Calculated properties

| Formula | Symmetry | Case | Theory | Average volume per atom [Å³ per atom] | observed |
|---|---|---|---|---|---|
| α-tin | #227 | 1 GPa | PBE+D3(BJ) | 35.0 | Sn (Fd-3m) at ambient pressure: volume = 34.19 Å³/atom (diffraction) |